{"compound": "tetragonal Pr₂S₂Te", "space_group": "#139", "system": "under 2 GPa", "method": "SevenNet-0 (machine-learned potential)", "volume [Å³/atom]": 28.9}
{"compound": "CaLaTi2O6", "space_group": "Fm-3m", "system": "at 4.5 GPa", "method": "PBE+U+SOC", "volume [Å³/atom]": 11.8}
{"compound": "orthorhombic ordered Ge₀.₂₅Si₀.₇₅", "space_group": "#63", "method": "GFN1-xTB (tight binding)", "volume [Å³/atom]": 22.6}
{"compound": "GeFe2O4", "space_group": "Fd-3m", "system": "at 12 GPa", "observed": "GeFe2O4 (Fd-3m) at ambient pressure: volume 10.63 Å³/atom (diffraction)", "method": "PBE", "volume [Å³/atom]": 10.2}
{"compound": "monoclinic Ca₄SbB₃O₁₀", "space_group": "#8", "method": "MACE-MPA-0 (machine-learned potential)", "volume [Å³/atom]": 13.1}
{"compound": "hexagonal Al₆CuCo", "space_group": "#187", "system": "under 2.5 GPa", "method": "PET-OMAD-S (machine-learned potential)", "volume [Å³/atom]": 14.2}
{"compound": "1T-SnSe₂", "space_group": "#164", "system": "ε_biax = -1% in the (0001) plane", "observed": "unstrained SnSe2 (P-3m1): volume 25.74 Å³/atom (diffraction)", "method": "PBE+D3(BJ)", "volume [Å³/atom]": 25.2}
{"compound": "trigonal AlY₃As₄", "space_group": "#156", "system": "under 8 GPa", "method": "LDA", "remark": "doubtful: the cell's symmetry or starting geometry may have kept it from a lower structure", "volume [Å³/atom]": 24.4}